DFT results

Within hybrid DFT (HSE06), a neutral vacancy on the nitrogen sublattice in C6Cs2FeN6Ni (space group Fm-3m) (32-atom cell) (remark: doubtful) is found to have a theoretical maximum gap around the Fermi energy of 1.317 eV.
Within mTASK, epsilon-indium monoselenide is found to have a theoretical maximum gap around the Fermi energy of 1.624 eV and a theoretical energy separation between the highest filled and lowest empty states of 1.624 eV. Measurements on InSe (P-6m2) find a band gap of 1.31 eV (4 K, near-band-edge photoluminescence peak).
Within hybrid DFT (HSE06), iodine incorporated on the selenium sublattice in CuGdOSe (space group P4/nmm) (1 in 8) is found to have a theoretical maximum gap around the Fermi energy of 1.558 eV and a theoretical energy separation between the highest filled and lowest empty states of 0.000 eV.
Within DFT (r2SCAN), Cu3F4H2O2 (space group P21/c) (remark: not the ground state) is found to have a theoretical maximum gap around the Fermi energy of 1.109 eV and a theoretical energy separation between the highest filled and lowest empty states of 1.109 eV.
1T-HfS2 (space group P-3m1) was studied in hybrid DFT (HSE06), where its theoretical maximum gap around the Fermi energy equals 1.855 eV and its theoretical energy separation between the highest filled and lowest empty states equals 1.855 eV. Experiment gives HfS2 (P-3m1) a band gap of 1.96 eV.
Within r2SCAN+D3(BJ)-ATM, aluminum incorporated on the mercury sublattice (site 1 of 2) in Cd4Hg2SSe5 (space group R3) (1 in 4) is found to have a theoretical maximum gap around the Fermi energy of 0.578 eV and a theoretical energy separation between the highest filled and lowest empty states of 0.000 eV.
Nitrogen incorporated on the sulfur sublattice (site 3 of 4) in Cd4S4Se3Zn3 (space group R3m) (1 in 12) was studied in hybrid DFT (HSE06), where its theoretical maximum gap around the Fermi energy equals 1.814 eV and its theoretical energy separation between the highest filled and lowest empty states equals 0.000 eV.
A neutral Hf vacancy in Hf2WIrO8 (space group Cmmm) (24-atom cell) was studied in hybrid DFT (HSE06) (remark: doubtful), where its theoretical maximum gap around the Fermi energy equals 1.076 eV.
Neutral zinc on the tellurium site in ordered ZnS0.75Te0.25 (space group P-4m2) (32-atom cell) was studied in hybrid DFT (HSE06), where its theoretical maximum gap around the Fermi energy equals 1.191 eV and its theoretical energy separation between the highest filled and lowest empty states equals 1.191 eV.
Within hybrid DFT (HSE06), S substituting for O in CdCoC2O6 (space group R-3) (1 in 24) is found to have a theoretical maximum gap around the Fermi energy of 4.061 eV, a theoretical energy separation between the highest filled and lowest empty states of 4.061 eV, a total spin magnetic moment of the cell of 12 μB and a maximum spin magnetic moment on a single atom of 2.733 μB.
Within DFT-LDA, rhombohedral BTO is found to have a theoretical maximum gap around the Fermi energy of 2.251 eV and a theoretical energy separation between the highest filled and lowest empty states of 2.251 eV. Measurements on BaTiO3 (tetragonal, P4mm) find a band gap of 3.3 eV.
Al3GaIn2Sb6 (space group P-4m2) was studied in DD-r2SCANH, where its theoretical maximum gap around the Fermi energy equals 1.183 eV and its theoretical energy separation between the highest filled and lowest empty states equals 1.183 eV.
Within evGW@r2SCAN, cobalt incorporated on the chromium sublattice in Cr4MgMnSe8 (space group I-4m2) (1 in 8) is found to have a theoretical maximum gap around the Fermi energy of 1.782 eV and a theoretical energy separation between the highest filled and lowest empty states of 1.782 eV.
Within hybrid DFT (HSE06), Al2N4ScY (space group P2/m) is found to have a theoretical maximum gap around the Fermi energy of 1.682 eV and a theoretical energy separation between the highest filled and lowest empty states of 1.682 eV.
Ge substituting for Al (site 4 of 4) in Ga4Al4AsSb7 (space group Cm) (1 in 12) was studied in TASK, where its theoretical maximum gap around the Fermi energy equals 0.899 eV and its theoretical energy separation between the highest filled and lowest empty states equals 0.000 eV.
A neutral vacancy on the selenium sublattice (site 2 of 4) in Cd5PbS2Se4 (space group Cm) (36-atom cell) was studied in hybrid DFT (HSE06), where its theoretical maximum gap around the Fermi energy equals 1.527 eV and its theoretical energy separation between the highest filled and lowest empty states equals 1.527 eV.
Iodine incorporated on the sulfur sublattice (site 2 of 3) in ordered Mg0.5Cd0.5S0.75Se0.25 (space group P3m1) (1 in 12) was studied in DFT (PBEsol), where its theoretical maximum gap around the Fermi energy equals 1.198 eV and its theoretical energy separation between the highest filled and lowest empty states equals 0.000 eV.
Within hybrid DFT (HSE06), nickel incorporated on the zinc sublattice in sphalerite (zinc sulphide) (1 in 16) is found to have a theoretical maximum gap around the Fermi energy of 1.126 eV, a theoretical energy separation between the highest filled and lowest empty states of 1.070 eV, a total spin magnetic moment of the cell of 2 μB and a maximum spin magnetic moment on a single atom of 1.503 μB. Experimentally, ZnS (sphalerite, F-43m) has a band gap of 3.8 eV (p-type).
Neutral interstitial chlorine in Cl6K2NaSb (space group R3) (30-atom cell) was studied in DFT-LDA (remark: doubtful: the run may have ended in a false, metastable or unconverged electronic or spin state), where its theoretical maximum gap around the Fermi energy equals 2.839 eV and its theoretical energy separation between the highest filled and lowest empty states equals 0.000 eV.
Phosphorus incorporated on the sulfur sublattice in Au2BaS4Sn (space group I222) (1 in 16) was studied in DFT (r2SCAN), where its theoretical maximum gap around the Fermi energy equals 0.829 eV and its theoretical energy separation between the highest filled and lowest empty states equals 0.000 eV.
B substituting for Ga in hexagonal InGaO3 (space group P63/mmc) (1 in 6) was studied in evGW@r2SCAN (remark: doubtful), where its theoretical maximum gap around the Fermi energy equals 3.174 eV. Experiment gives undoped InGaO3 (β-Ga2O3 type, C2/m) a band gap of 3.3 eV (approximate).
In substituting for Nb in fergusonite LaNbO4 (space group C2/c) (1 in 4) was studied in hybrid DFT (HSE06), where its theoretical maximum gap around the Fermi energy equals 3.272 eV, its theoretical energy separation between the highest filled and lowest empty states equals 1.927 eV, its total spin magnetic moment of the cell equals 2 μB and its maximum spin magnetic moment on a single atom equals 0.832 μB. Experimentally, LaNbO4 (C2/c) has an optical gap of 4.35 eV (from a fit that allows for excitons, at an unstated temperature, by diffuse reflectance, on a powder).
A neutral vacancy on the rubidium sublattice in Cl6Rb2Se (space group Fm-3m) (36-atom cell) was studied in DFT (r2SCAN), where its theoretical maximum gap around the Fermi energy equals 2.617 eV and its theoretical energy separation between the highest filled and lowest empty states equals 0.000 eV.
Within HSEsol, indium incorporated on the thallium sublattice (site 2 of 2) in Cu4NaO12Te2Tl3 (space group C2/m) (1 in 6) (remark: not the ground state) is found to have a theoretical maximum gap around the Fermi energy of 1.584 eV, a theoretical energy separation between the highest filled and lowest empty states of 1.584 eV, a total spin magnetic moment of the cell of 8 μB and a maximum spin magnetic moment on a single atom of 0.733 μB.